Computed values

anatase TiO2, +1% equibiaxial strain in (100)
functional: PET-MAD-S 1.6 (machine-learned potential)
V/N: 11 Å³ per atom
measured: unstrained TiO2 (I41/amd): volume = 12.01 Å³/atom (diffraction)

CdPb4STe4 (space group R-3m, no. 166)
functional: HSE06 hybrid DFT
V/N: 31 Å³ per atom

ordered Si0.5Ge0.5 (space group P3m1, no. 156)
functional: MS-B86bl
V/N: 21 Å³ per atom

ZrAl2O5 (space group Cmcm, no. 63)
functional: DFT (PBEsol)
V/N: 11 Å³ per atom

Ga2PbS2Se2 (space group Cccm, no. 66)
functional: optB88-vdW
V/N: 26 Å³ per atom

PtSnTiHfSe8 (space group P2/m, no. 10)
functional: vdW-DF
V/N: 27 Å³ per atom

AlIrHfMg (space group F-43m, no. 216)
functional: HSE06 hybrid DFT
V/N: 16 Å³ per atom

TaS2 (space group R-3m, no. 166), -0.8% axial strain in the [1-100] direction
functional: r2SCAN+D3(BJ)
V/N: 20 Å³ per atom
measured: unstrained TaS2 (Fmm2): volume = 35.06 Å³/atom (diffraction)